{"formula": "rhombohedral Al4C3", "sg": "R-3m", "xc": "PBE+D3", "average electron effective mass [m_e]": 0.34}
{"formula": "InAl4As4Sb", "sg": "Imm2", "case": "+2.4% uniaxial strain along [100]", "xc": "TPSS", "calculated Eg [eV]": 0.95}
{"formula": "Sc₂GaN₃ (scandium gallium nitride)", "sg": "Immm, orthorhombic", "xc": "HSE06", "calculated min. direct gap [eV]": 2.861}
{"formula": "Ba₂CsI₂P", "sg": "P-6m2, hexagonal", "case": "[0001], [11-20] shear strain component = +2.25%", "xc": "LDA", "average nearest-neighbor distance ⟨dNN⟩ [Å]": 3.367, "min. P–1NN distance [Å]": 3.146, "largest P–ligand distance in the first coordination shell [Å]": 3.180}
{"formula": "PdCoNi6", "sg": "R-3m", "xc": "vdW-DF-C09", "magnetization M [μ_B/atom]": 0.69}
{"formula": "Mn₂₀Al₃B₆ (manganese aluminum boride)", "sg": "Fm-3m, cubic", "xc": "PBE", "maximum atom-resolved spin moment [μ_B]": 1.240}
{"formula": "InBr", "sg": "Cmcm", "case": "-1% uniaxial strain along [100]", "xc": "rev-vdW-DF2", "softest optical mode frequency at q = 0 (negative if unstable) [cm-1]": 24.01}
{"formula": "BaSb2", "sg": "P21/m", "xc": "PBE", "volume per atom [Å³ per atom]": 36.5}
{"formula": "Ta₃NbO₁₀ (tantalum niobium oxide)", "sg": "Pm, monoclinic", "case": "biaxially strained by +1.2% in the (001) plane", "xc": "r2SCAN", "average electron effective mass [m_e]": 0.74}
{"formula": "α-Ga2O3", "sg": "R-3c", "experiment": "Ga2O3 (C2/m): volume = 10.44 Å³/atom (273 K, diffraction)", "xc": "PBEsol", "volume per atom [Å³ per atom]": 9.7}
{"formula": "Fe-Co-Pd compound Fe₃Co₈Pd", "sg": "P2/m, monoclinic", "case": "+2% biaxial (010) strain at constant perpendicular cell length", "xc": "PET-OMat-S (machine-learned potential)", "energy difference ΔE with respect to the unstrained lattice [meV/atom]": 10.55, "average in-plane stress (tensile positive) [GPa]": 7.062}
{"formula": "caesium lead triiodide (CsPbI₃)", "sg": "Amm2, orthorhombic", "xc": "SevenNet-0 (machine-learned potential)", "relative energy vs. the Pnma polymorph [meV/atom]": 32.18}
{"formula": "Zn2SSe", "sg": "P3m1", "case": "+3% biaxial strain in the (0001) plane, other dimensions held", "xc": "HSE06@PBE", "calculated Eg [eV]": 2.36}
{"formula": "GaHO₂", "sg": "Pnnm, orthorhombic", "experiment": "GaHO2 (Pnma): formation enthalpy = -705.1 kJ/mol (powder, from solubility measurements and heat-capacity entropy)", "xc": "r2SCAN", "remark": "doubtful: it includes the strain energy of another functional's geometry", "formation enthalpy [eV/atom]": -1.71}
{"formula": "Y-Fe-Al compound YFe₄Al₈", "sg": "I4/mmm, tetragonal", "xc": "PBEsol", "volume per atom [Å³ per atom]": 14.2}
{"formula": "NaGa4", "sg": "I4/mmm", "case": "-3.6% biaxial strain in the (001) plane", "xc": "LDA", "density of electronic states g(E) within roughly 0.2 eV on either side of the Fermi level [states/eV per atom]": 0.198}